Simulation summary

MgGeO3 [C2/m] by rigid-ion Morse (force field) => volume 10.7 Å³ per atom; vs observed: MgGeO3 (C2/c): volume 10.88 Å³/atom (293 K, diffraction)
ordered In0.5Al0.5As0.5Sb0.5 [R3m] by PET-MAD-S 1.6 (machine-learned potential) => volume 28.9 Å³ per atom